Computed values

crystal & space group & case & expt. & theory & remark & result \\
\hline
TiZr3SSe7 & P3m1 & +3.6% biaxial strain in the (0001) plane, other dimensions held & - & rVV10 & doubtful: the gap is so narrow that the bands may be crossed or inverted & theoretical direct band gap 0.117 eV \\
CdHg5SSe5 & P3m1 & - & - & PET-MAD-S 1.6 (machine-learned potential) & - & Hill-averaged shear modulus G_H 14.54 GPa; VRH Young's modulus 39.66 GPa; elastic stiffness constant C11 68.23 GPa; elastic stiffness constant C12 41.10 GPa; elastic stiffness constant C13 34.19 GPa; elastic stiffness constant C33 80.50 GPa \\
Np2Te5 & P4_2/nmc & uniaxial [110] strain of +1% & - & r²SCAN & - & average volume per atom 30.1 Å³ per atom \\
RbFeCl3 & Pm-3m & - & - & LDA+U & doubtful: the average over energy may be far from the value at the Fermi level itself, and can even change the other way & mean density of states in a window of roughly ±0.4 eV centred on E_F 0.821 states/eV per atom \\
Hf3Ta4TiSi4 & Amm2 & - & - & GGA-PBEsol & - & average volume per atom 16.5 Å³ per atom \\
cubic double perovskite Ba2ZnWO6 & - & - & volume 13.37 Å³/atom (diffraction) & HSE & - & average volume per atom 13.4 Å³ per atom \\
Ti2ZnN & R-3m & uniaxial [1-100] strain of +1.6% & - & r²SCAN & - & average volume per atom 13.1 Å³ per atom \\
MgNb2O5 & Cmcm & - & - & GGA-PBEsol & - & average volume per atom 12.3 Å³ per atom \\
IrCo4 & C2/m & - & - & PET-OMat-S (machine-learned potential) & - & Hill-averaged shear modulus G_H 99.56 GPa; VRH Young's modulus 249.8 GPa; Poisson's ratio (Voigt–Reuss–Hill average) 0.255; polycrystalline longitudinal elastic wave velocity v_l 4.996 km s⁻¹; polycrystalline transverse sound velocity 2.865 km s⁻¹; Debye temperature from elastic constants 417.2 K \\
NbWMoTe6 & P3m1 & - & - & HSE & - & theoretical VBM–CBM gap 0.00 eV \\
HfNb3Pt8 & Immm & - & - & LAK & - & mean density of states in a window of roughly ±0.4 eV centred on E_F 0.347 states/eV per atom \\
CuWS4 & P2/c & at a pressure of 4 GPa & - & r²SCAN & - & lattice parameter along the a axis 5.193 Å; b-axis lattice constant 6.879 Å; c-axis length 5.854 Å; mass density 5.966 g/cc; mean nearest-neighbour distance 2.286 Å; shortest Cu–neighbor distance in the first coordination shell 2.318 Å \\
NbMoW5 & Cm & -1.5% equibiaxial strain in (001) & - & r²SCAN & - & lattice parameter along the a axis 7.691 Å; b-axis lattice constant 4.438 Å; c-axis length 7.014 Å; mass density 16.51 g/cc; mean nearest-neighbour distance 2.721 Å; shortest Nb–neighbor distance in the first coordination shell 2.732 Å \\
In5GaN2As4 & Cm & -2% equibiaxial strain in (010) & - & PET-OMAD-S (machine-learned potential) & - & average volume per atom 22.1 Å³ per atom \\
TiV6Mn2 & C2/m & - & - & PET-OMat-S (machine-learned potential) & - & formation enthalpy -0.15 eV per atom \\
La2AlLuO6 & Pm & +2% uniaxial strain along [001] & - & HSE06@PBE & - & theoretical VBM–CBM gap 5.00 eV \\
MgPtNiIn & F-43m & uniaxial [111] strain of -1% & - & HSE & - & theoretical VBM–CBM gap 0.00 eV \\
NpN & Fm-3m & - & ordered moment 1.4 μB (for Np) & r2SCAN+SOC & - & mean density of states in a window of roughly ±0.2 eV centred on E_F 1.143 states/eV per atom; maximum local spin moment 2.942 μB; largest orbital moment magnitude on any atom 1.692 μB \\
Cu3AuTe2 & I4_132 & - & - & GGA-PBEsol & - & average volume per atom 18.5 Å³ per atom \\
Ca3Cu3Ga6Sn2Si & C2 & at a pressure of 3 GPa & - & GGA-PBEsol & - & mean density of states in a window of roughly ±0.4 eV centred on E_F 0.230 states/eV per atom \\
AgAlTiSe4 & I-4 & - & - & PET-OMAD-S (machine-learned potential) & - & elastic stiffness constant C44 15.45 GPa; Poisson's ratio (Voigt–Reuss–Hill average) 0.312; polycrystalline longitudinal elastic wave velocity v_l 3.005 km s⁻¹; polycrystalline transverse sound velocity 1.571 km s⁻¹; Debye temperature from elastic constants 178.2 K \\
Sr4Te3 & R-3m & uniaxial [1-100] strain of -0.8% & - & r²SCAN & - & average volume per atom 41.3 Å³ per atom \\
Fe13Co2 & C2/m & - & - & PET-OMat-S (machine-learned potential) & - & average volume per atom 11.5 Å³ per atom \\
HfMo2SnS8 & P2/m & at a pressure of 4 GPa & - & LDA & - & mean density of states in a window of roughly ±0.4 eV centred on E_F 0.324 states/eV per atom \\
Pd8Sn2Bi & C2/m & - & - & r²SCAN & - & mean density of states in a window of roughly ±0.4 eV centred on E_F 0.424 states/eV per atom \\
CH7N7O4 & Pc & +0.75% equibiaxial strain in (001) & CH7N7O4 (Pc): a = 3.599 Å (single crystal, 293 K, single-crystal X-ray diffraction, on the paper's own axes) & HSE06+D3 & - & lattice parameter along the a axis 3.503 Å; b-axis lattice constant 7.332 Å; c-axis length 13.63 Å; mass density 1.722 g/cc; mean nearest-neighbour distance 1.114 Å; shortest N–neighbor distance in the first coordination shell 1.006 Å \\
AlB3NP3 & Pm & - & - & BEEF-vdW & - & reflectivity at 589 nm 27.61 %; index of refraction at 589 nm 3.199; absorption index k at 589 nm 0.214; index of refraction at 193 nm 2.469; absorption index k at 193 nm 3.019 \\
ZrTeFI & R3m & - & - & HISS & - & theoretical VBM–CBM gap 1.68 eV \\
α-Ta2C & P-3m1 & -3% equibiaxial strain in (10-10) & unstrained Ta2C (P-3m1): volume 13.77 Å³/atom (293 K, diffraction) & GGA-PBEsol & - & average volume per atom 13.1 Å³ per atom \\
FePb2C6P6 & P-3 & - & - & r2SCAN+rVV10 & - & electron effective mass 0.42 mₑ \\
ε-In2S3 & - & - & volume 21.83 Å³/atom (diffraction) & PET-MAD-S 1.6 (machine-learned potential) & - & average volume per atom 22.2 Å³ per atom \\
NbW2MoS8 & P3m1 & - & - & HSE & - & mean density of states in a window of roughly ±0.4 eV centred on E_F 0.169 states/eV per atom \\